{"compound": "Ba1 Ca1 O6 Sn2", "space_group": "P4/mmm, #123", "method": "r2SCAN", "formation energy from the elements [eV per atom]": -2.43}
{"compound": "Ga2 In1 O6 Y1", "space_group": "P-3m1, #164", "method": "PBE", "formation energy from the elements [eV per atom]": -2.16}
{"compound": "Al1 Au1 F4", "space_group": "Cmmm, #65", "method": "r2SCAN+D3(BJ)", "formation energy from the elements [eV per atom]": -2.57}
{"compound": "Mn2 Se1 Te1", "space_group": "P-6m2, #187", "method": "AM05", "remark": "doubtful: it includes the strain energy of another functional's geometry", "formation energy from the elements [eV per atom]": -0.18}
{"compound": "Al1 Ga1 Ta6", "space_group": "Pm-3, #200", "method": "PBEsol", "formation energy from the elements [eV per atom]": -0.11}
{"compound": "Mo3 Re1 S8", "space_group": "Pmm2, #25", "method": "r2SCAN+D3(BJ)", "formation energy from the elements [eV per atom]": -0.89}
{"compound": "KTaO3", "space_group": "Pm-3m", "method": "MACE-MPA-0 (machine-learned potential)", "formation energy from the elements [eV per atom]": -2.82, "expt.": "formation enthalpy -1408 kJ/mol (perovskite, powder, calorimetry)"}
{"compound": "O4 Si1 Zr1", "space_group": "P-4m2, #115", "method": "PBE", "formation energy from the elements [eV per atom]": -2.56, "expt.": "O4 Si1 Zr1 (zircon, I41/amd): formation enthalpy -3.4959 eV/atom (298 K)"}
{"compound": "Ge4 S1 Se3", "space_group": "Pmm2, #25", "method": "PET-OMAD-S (machine-learned potential)", "remark": "doubtful: it includes the strain energy of another functional's geometry", "formation energy from the elements [eV per atom]": -0.21}
{"compound": "Ca1 Ga2 Zn2", "space_group": "P4/nmm, #129", "method": "PBEsol", "remark": "doubtful: it includes the strain energy of another functional's geometry", "formation energy from the elements [eV per atom]": -0.35}
{"compound": "Ba1 Hf2 O6 Sr1", "space_group": "P4/mmm, #123", "method": "PBEsol", "formation energy from the elements [eV per atom]": -3.50}
{"compound": "Heusler FeNi2Si", "space_group": "Fm-3m, #225", "method": "LAK", "remark": "doubtful: it includes the strain energy of another functional's geometry", "formation energy from the elements [eV per atom]": -0.20}